Simulation summary

- monoclinic BiSrO3, temperature: 900, bands: hse06, doping: 19: Boltzmann transport at a constant relaxation time (r2SCAN's bands fitted to HSE06's, with spin-orbit coupling) n-type Seebeck coefficient S (10¹⁹ cm⁻³, 900 K, CRTA) -367 μV/K, conductivity mass of electrons (n = 10¹⁹ cm⁻³, T = 900 K) 0.44 m_e, Nv*K* (n-type, 10¹⁹ cm⁻³, 900 K) 1.5, peak thermoelectric power factor (PF) for electrons at 900 K with a constant relaxation time of 10 fs 39.4 μW/(cm K²), doping-optimised n-type power factor along the most favourable axis at 900 K for a 10 fs scattering time 46.4 μW/(cm K²), n-type power factor anisotropy at 900 K (best-axis peak over worst-axis value at the same doping) 1.6
- SbSiTe3 in R3m, No. 160: r2SCAN+rVV10 calculated E_gap 0.00 eV; vs experiment: SbSiTe3 (R-3): band gap = 0.6 eV (powder, optical absorption edge)
- ordered InSb0.125As0.875 in F-43m, No. 216: HSE06 hybrid DFT (remark: without spin-orbit coupling) calculated E_gap 0.15 eV
- Tc2Si in Pnma, No. 62, start: r²SCAN: G0W0 from r2SCAN excited-electron lifetime at 2 eV from one-shot GW 4.6 fs, λ_IMFP of electrons at an energy of 2 eV (G0W0) 1.1 nm, inelastic lifetime τ of 2 eV holes in the G0W0 approximation 3.9 fs, hot-hole inelastic mean free path λh at 2 eV from one-shot GW 1.0 nm, λ_IMFP of electrons at an energy of 5 eV (G0W0) 0.8 nm
- HgSb2 in P-3m1, No. 164: r2SCAN+D4 crystal density 6.59 g/cm3, signed distance to the hull of all other phases (positive above) 101 meV atom⁻¹, density of states at the Fermi energy 0.05 per eV per atom
- CrScMgS4 in Imma, No. 74: HSE06 hybrid DFT calculated E_gap 2.52 eV
- HfSiAs in P4/nmm: r2SCAN+rVV10 crystal density 8.89 g/cm3, signed distance to the hull of all other phases (positive above) 5 meV atom⁻¹, cohesive energy of the solid 5.63 eV atom⁻¹, density of states at the Fermi energy 0.30 per eV per atom
- ordered Sn0.5Ge0.5Se in Pmc21, No. 26: vdW-DF-cx formation energy -0.34 eV atom⁻¹
- ordered MgTe0.8S0.2 in I-4m2, No. 119: r2SCAN+rVV10 volume 30.9 Å³/atom
- Cu2AlBSe4 in I-4: phonons at Γ and the response to a field (r2SCAN+rVV10) low-frequency dielectric constant used as input to AMSET 9.4, ħω_po 43 meV
- ordered Mg0.5Cd0.5S in P-4m2, No. 115: r2SCAN meta-GGA electronic part of the relative permittivity at the r²SCAN level 4.52
- MgAg2Au3 in Cmmm: r2SCAN meta-GGA net magnetic moment μ 0.00 Bohr magnetons per atom
- (100)-oriented SnY2Te4 surface in C2/m, No. 12: r2SCAN+rVV10 surface energy 0.22 J/m²
- RbSb in P212121, No. 19: derived from AMSET without the carriers' screening of phonons (r2SCAN's bands fitted to HSE06's, with spin-orbit coupling), and from the phonons' Boltzmann equation (r2SCAN) p-type zT_max at 600 K with κ_lat extrapolated from 300 K 0.774
- GaBiO3 in Pcca, No. 54, temperature: 300: HSE06 hybrid DFT lattice thermal conductivity along the c axis at 300 K (BTE, HSE06) 1.66 W m-1 K-1
- Ta2BaKO6 in Fm-3m, No. 225: r2SCAN meta-GGA volume 13.2 Å³/atom
- anti-ThCr2Si2-type BiEr2O2 in I4/mmm, No. 139: r2SCAN meta-GGA formation energy -3.00 eV atom⁻¹
- Al3ZnCa in I4mm, No. 107: r2SCAN meta-GGA r2SCAN resistivity of a square wire of width 8 nm at 300 K, including any spin-orbit correction 25.7 micro-ohm cm, τ_Drude (300 K, r2SCAN, SOC-corrected where applicable) 20.0 fs, phonon contribution to the electrical resistivity at 77 K (Ziman formula) 1.25 micro-ohm cm, unscreened plasma frequency (r2SCAN, spin-orbit corrected where applicable) 4.80 eV, temperature coefficient of the phonon-limited resistivity at 300 K (r2SCAN, with any spin-orbit correction) 0.386 % per K, ρ_max/ρ_min over directions (r2SCAN, SOC-corrected where applicable) 4.90
- FeCaNa3O4 in P-1, No. 2: r2SCAN+U formation energy -2.01 eV atom⁻¹
- VAl2O5 in Pnnm, No. 58: r2SCAN meta-GGA crystal density 3.34 g/cm3, signed distance to the hull of all other phases (positive above) 102 meV atom⁻¹, cohesive energy of the solid 6.20 eV atom⁻¹
- Zr4BN in Cmmm, No. 65, spin-orbit: if heavy: r2SCAN meta-GGA r2SCAN resistivity of a square wire of width 8 nm at 300 K, including any spin-orbit correction 38.4 micro-ohm cm
- AlZn2CuSe4 in I-42m, No. 121: r2SCANh calculated E_gap 2.19 eV
- GaAlSb2 in R3m: HSE06+D3 (remark: without LO-TO splitting) highest-frequency Γ mode without LO–TO splitting 341 1/cm
- GaZnAgSe3 in Cm, No. 8: r2SCAN+rVV10 crystal density 5.58 g/cm3, signed distance to the hull of all other phases (positive above) 21 meV atom⁻¹, cohesive energy of the solid 3.26 eV atom⁻¹